Calculated properties

tetragonal ordered Ba0.5Sr0.5TaO3 [P4/mmm, tetragonal]
functional: DFT-LDA
volume per atom: 13.0 Å³ per atom

Ba2YAg5S6 [C2/m], +1% biaxial strain in the (010) plane
functional: r²SCAN
volume per atom: 23.6 Å³ per atom

rhombohedral LiCuAl2O4 [R-3m, rhombohedral], superlattice period 2 + 2
functional: rigid-ion Morse (force field)
volume per atom: 9.9 Å³ per atom

cubic MgPtSi [F-43m, cubic]
functional: HSE
volume per atom: 17.4 Å³ per atom

CdBe2STe2 [C222]
functional: HISS
volume per atom: 21.1 Å³ per atom

monoclinic copper aluminum ditelluride [Pm, monoclinic], at 0.5 gigapascals
functional: HSE06+D3(BJ)
remark: doubtful
volume per atom: 23.8 Å³ per atom

cubic VNiSb [F-43m, cubic], at 2.5 gigapascals
functional: HSE
volume per atom: 16.9 Å³ per atom

orthorhombic Ti3SnO8 [C222, orthorhombic]
functional: r²SCAN+D3(BJ)-ATM
volume per atom: 12.0 Å³ per atom

TiP-type zirconium monoarsenide [P63/mmc, hexagonal], at 2.5 gigapascals
functional: DFT-LDA
volume per atom: 19.2 Å³ per atom
experiment: ZrAs (P63/mmc) at ambient pressure: volume = 20.16 Å³/atom (diffraction)

tetragonal MnFeCoNi [I-4m2, tetragonal]
functional: GGA-PBEsol
remark: doubtful
volume per atom: 10.6 Å³ per atom

AuGaO2 [R-3m]
functional: MACE-MPA-0 (machine-learned potential)
volume per atom: 12.6 Å³ per atom

rhombohedral MgTl2O2 [R-3m, rhombohedral]
functional: r²SCAN+rVV10
volume per atom: 16.6 Å³ per atom

orthorhombic Zr2WSi6 [C222, orthorhombic]
functional: r²SCAN
volume per atom: 15.4 Å³ per atom

tetragonal ordered Sn0.6Si0.4 [I41/amd, tetragonal]
functional: GGA-PBEsol
volume per atom: 28.2 Å³ per atom

rock-salt boron phosphide
functional: r²SCAN
volume per atom: 10.1 Å³ per atom
experiment: BP (F-43m): volume = 11.77 Å³/atom (diffraction)

trigonal HgZn5S3Se3 [P3m1, trigonal]
functional: GGA-PBEsol
volume per atom: 21.7 Å³ per atom